First-principles data

Formula & Symmetry & Case & Functional & Remark & Result & measured \\
\hline
TlRhTaLi & F$\bar{4}$3m & - & EV93 & - & electron effective mass m* 3.03 m0 & - \\
SrAg2Te2 & C2/c & - & HSE06 & - & electron effective mass m* 0.20 m0 & - \\
Ni$_4$PdCo & Pm & - & EAM (force field) & - & cell volume per atom 11.7 A^3/atom & - \\
ordered BeAl$_{0.5}$Ga$_{0.5}$SiN$_3$ & P1 & - & r2SCAN & - & directionally averaged hole effective mass (harmonic mean) 0.847 m0 & - \\
ZrMnPt2 & Pmmm & - & PBEsol & not the ground state & ΔH$_f$ -0.71 eV atom⁻¹ & - \\
PdNiSr$_2$ & P6$_3$/mmc & - & r2SCAN+rVV10 & - & net magnetic moment μ 0.07 μ_B/atom & - \\
HgCdBeSe$_3$ & Cm & - & HSE06 & - & calculated density 6.311 g/cc; avg. NN distance r$_{NN}$ 2.377 Å; unit-cell edge length a 13.61 Å; unit cell dimension b 4.054 Å; lattice parameter c 5.911 Å; interaxial angle β in the conventional cell 115.6 degrees & - \\
IrBa$_2$S$_6$ & Fm$\bar{3}$m & - & HSE06 & - & cell volume per atom 22.0 A^3/atom & - \\
Co5Pd4Ni & P3m1 & +2% uniaxial strain along [1-100], other dimensions held & r2SCAN & - & calculated VBM–CBM gap 0.00 eV & - \\
VPbF$_6$ & R$\bar{3}$ & on the lattice of PbMoF6 & r2SCAN & - & net magnetic moment μ 0.12 μ_B/atom & - \\
CdO & P63mc & - & PBEsol & - & unit-cell edge length a 3.606 Å; lattice parameter c 11.59 Å; calculated density 6.533 g/cc; avg. NN distance r$_{NN}$ 2.195 Å; minimum distance from Cd to its nearest neighbors 2.194 Å; maximum first-shell bond length around cadmium 2.208 Å & CdO (cubic, Fm-3m): density 8150 kg/m³, or 8.15 g/cm³ (298 K) \\
Sn$_5$Si$_{10}$C & P3m1 & - & SCAN & doubtful: it includes the strain energy of another functional's geometry & ΔH$_f$ 0.31 eV atom⁻¹ & - \\
CrBiO$_3$ & R3c & - & vdW-DF-C09 & not the ground state & largest on-site spin moment 2.743 μB & CrBiO3 (C2/c): ordered moment 2.55 μB (for Cr, by neutron diffraction) \\
CrNb$_3$ & P4/mmm & - & r2SCAN-L & - & DOS within ~0.2 eV of E$_F$ 1.226 states/eV per atom; mean carrier speed at the Fermi energy 4.366 10⁵ m/s; energy per atom referenced to the C2/m structure -13.12 meV/atom & - \\
Au$_3$Cr & I4/mmm & - & PBEsol+SOC & - & net magnetic moment μ 0.00 μ_B/atom & - \\
BaSbO$_3$ & C2/m & - & rSCAN & - & calculated smallest direct gap 2.108 eV & BaSbO3 (breathing-distorted cubic perovskite, Fm-3m): smallest direct gap 2.54 eV (powder, 300 K, diffuse reflectance spectroscopy) \\